| compound | symmetry | functional | mean atomic volume [A^3/atom] | lab value |
|---|---|---|---|---|
| zincblende GaN | F-43m, No. 216 | MS0 | 11.3 | GaN (P63mc): volume 11.52 Å³/atom (diffraction) |